First-principles data

Formula & Space group & experimental value & Theory & Remark & Atomic volume [Å³ per atom] \\
\hline
Au₄Sc & I4/m & - & HISS+SOC & - & 17.5 \\
FePt2Ni & I-4m2 & - & r2SCAN & - & 13.6 \\
GaAl₅Se₆ & Cm & - & PET-OMat-S+D3(BJ) (machine-learned potential) & - & 24.6 \\
U₂N₃ & P-3m1 & volume 13.82 Å³/atom (diffraction) & rVV10 & - & 14.1 \\
Ti2Ta3NbMo10 & Pmmm & - & MACE-MPA-0 (machine-learned potential) & - & 16.4 \\
NiTaSi & R-3m & - & MACE-MPA-0 (machine-learned potential) & - & 15.3 \\
Zn₂SrGe₂ & P4/nmm & - & r2SCAN & - & 20.2 \\
InHgBa₂ & Immm & - & MACE-MPA-0 (machine-learned potential) & - & 38.0 \\
SnNb₂Ca₂Ge & Cmcm & - & PET-MAD-S 1.6 (machine-learned potential) & - & 23.6 \\
InAlW₂O₈ & Pmmm & - & r2SCAN & - & 11.2 \\
Ti6Ta2Mo & P-3 & - & r2SCAN & - & 17.1 \\
NaBi3O4Br2 & Amm2 & - & HSE06 & - & 19.7 \\
TaTlRbSBr₅ & Imm2 & - & r2SCAN & - & 31.8 \\
PtNb₄ & Fmmm & - & SevenNet-l3i5 (machine-learned potential) & - & 17.8 \\
Y2Au2Zn2Hg & C2/m & - & PBEsol & - & 19.9 \\
Pd₂Pt₃Fe₄ & C2/m & - & SevenNet-l3i5 (machine-learned potential) & doubtful: it relaxed to a cell whose proportions differ from the given one's by over 8% & 14.0 \\
CdGeAsP & I2₁2₁2₁ & - & LDA & - & 23.1 \\
MoWGe₂Si₂ & Amm2 & - & HSE06 & - & 14.1 \\
ZrAu2Al & P63/mmc & - & EAM (force field) & - & 20.2 \\
VY₂AsO₈ & I-4m2 & - & HSE06 & - & 13.2 \\
MgCd7Si4 & P-43m & - & r2SCAN & - & 21.8 \\
CaH₂ & Fm-3m & CaH2 (Pnma): volume 12.25 Å³/atom (150 K, diffraction) & PBEsol & - & 12.9 \\
ZrGe₃O₈ & P2 & - & rigid-ion Morse (force field) & - & 10.1 \\
CuCoCa₂O₄ & Cmmm & - & PBEsol & - & 11.7 \\